Computed values

With r2SCAN, we obtain for B2ReTi2 [No. 127] an average volume per atom of 11 A^3/atom. In the lab, it shows a volume of 11.09 Å³/atom (diffraction).

With r²SCAN+rVV10, we obtain for BaGaZn [No. 187] an average volume per atom of 28 A^3/atom.

Calculations on Bi2Lu6Ta [No. 189] with r2SCAN yield an average volume per atom of 27 A^3/atom.

With r2SCAN, we obtain for C3NbTa2 [No. 71] an average volume per atom of 11 A^3/atom.

With HSE06, we obtain for O3Rb2Te [No. 12] an average volume per atom of 24 A^3/atom. In the lab, O3Rb2Te (C2/m) shows a volume of 22.73 Å³/atom (diffraction).

With r2SCAN, we obtain for GeHf3N [No. 6] (NM calculation) an average volume per atom of 16 A^3/atom.

Calculations on AlO4P [No. 62] with r²SCAN+U yield an average volume per atom of 10 A^3/atom. When AlO4P (P3221) is measured, the volume is 12.88 Å³/atom (298 K, diffraction).

Calculations on Li4MnO12W3 [No. 3] with r²SCAN+U yield an average volume per atom of 11 A^3/atom.

With r²SCAN+rVV10, we obtain for CaHg2 [No. 191] an average volume per atom of 25 A^3/atom.

With r²SCAN+rVV10, we obtain for BiK3O4 [No. 2] an average volume per atom of 18 A^3/atom. Measurements on BiK3O4 (P-1) find a volume of 18.71 Å³/atom (diffraction).

Calculations on Nb3Rh [Pm-3n] with r2SCAN yield an average volume per atom of 17 A^3/atom. Experimentally, Nb3Rh (Pm-3n) has a volume of 16.73 Å³/atom (diffraction).

With r²SCAN+rVV10, we obtain for Zn5Te4S [Imm2] an average volume per atom of 26 A^3/atom.

Calculations on Al3CoHf2 [No. 194] with r2SCAN yield an average volume per atom of 16 A^3/atom.

With r²SCAN+rVV10, we obtain for H4O4P2Zn [No. 51] an average volume per atom of 11 A^3/atom.

Calculations on B33 ZrNi [Cmcm] with r²SCAN+rVV10 yield an average volume per atom of 16 A^3/atom. When ZrNi (Cmcm) is measured, the volume is 16.65 Å³/atom (diffraction).

With r2SCAN, we obtain for CdCu2O4 [No. 88] an average volume per atom of 11 A^3/atom.